Computed values

Formula  Space group  Case  Functional  Remark  Cell volume per atom [Å^3/atom]  observed
Ni₃IrTi₄  No. 166  -0.8% biaxial strain parallel to (0001)  HSE03  -  13.7  -
Ta4AuC2As  P-6m2  +0.8% biaxial strain in the (0001) plane  TM  -  14.4  -
CuHg2AlSe4  Cm  -1% uniaxial strain along [001]  WC  -  24.2  -
SnGe₂C₃Si₂  No. 1  -2.4% biaxial strain parallel to (001)  r2SCAN  -  13.9  -
SbGa₃S₄Te₂  No. 8  -  PET-MAD-S 1.6 (machine-learned potential)  -  27.8  -
ScAuO₂  No. 166  -  B3LYP  -  14.3  -
Mn₃Co₄  No. 166  -  r2SCAN  -  10.1  -
W₂CrTaC₃  No. 160  -  PBEsol  -  10.8  -
Al₂GaP₃  No. 9  +2% [100] uniaxial strain  PBEsol  -  20.6  -
VRu5ZrN7  R3m  -  MACE-MPA-0 (machine-learned potential)  -  10.9  -
Sr2OTe  P4/nmm  -  HSE06  -  27.3  -
Zr₂S₃Se  No. 42  P = 8 GPa  GFN1-xTB (tight binding)  -  17.7  -
La₄SbSe₂S  No. 69  -  SevenNet-l3i5 (machine-learned potential)  -  29.4  -
MnRb₃O₄  No. 121  -  PET-OMat-S (machine-learned potential)  -  21.8  -
Sr₂Ba₂NaB₃N₆  No. 69  -  revTPSS  -  16.4  -
TiZrMg₂O₆  No. 146  -  r2SCAN  -  10.8  -
C₈H₆F₃NO  No. 2  -  r²SCAN+D3(BJ)  doubtful: two programs disagree under rVV10  9.7  volume 10.30 Å³/atom (150 K, diffraction)
Sc2InS  R-3m  +3% uniaxial strain along [1-100]  PET-MAD-S 1.6 (machine-learned potential)  -  21.2  -
Cr₂Sc₂CSi₂  No. 12  +1% [001] uniaxial strain  PBEsol  -  14.0  -
Sn₄Ge₃Si₃  No. 44  -  GFN1-xTB (tight binding)  -  26.7  -
Fe₂Sr₃O₄F₂  No. 139  -  HSE06  -  14.1  -
Ca₆SSe₃Te₂  No. 12  -  PBEsol  -  26.8  -
C₂H₇N₃O₂  No. 2  -  r²SCAN+D4  -  7.7  volume 7.98 Å³/atom (293 K, diffraction)
NiPt₂Ti  No. 139  -  PET-OMat-S (machine-learned potential)  -  14.3  -
L12 LaPd3  Pm-3m  -  SCAN  -  18.4  volume 18.85 Å³/atom (diffraction)
carbon dioxide  No. 62  -  PET-OMat-S+D3(BJ) (machine-learned potential)  -  15.4  CO2 (Pa-3): volume 14.82 Å³/atom (150 K, diffraction)
ZnCd₂S₂Te  No. 156  +0.75% [11̄00] uniaxial strain  r2SCAN  -  26.5  -
gallium bismide  No. 221  -  MACE-MPA-0 (machine-learned potential)  -  25.6  -
Al₂SiSe  No. 122  P = 4 GPa  WC  -  22.1  -
Ga₃Al₃N₅As  No. 156  -  r2SCAN  -  13.1  -
LaYNa₂Te₄  No. 10  -  MACE-MPA-0 (machine-learned potential)  -  33.9  -
Ge4SiC5  Cm  +1.5% uniaxial strain along [010]  r2SCAN  -  11.9  -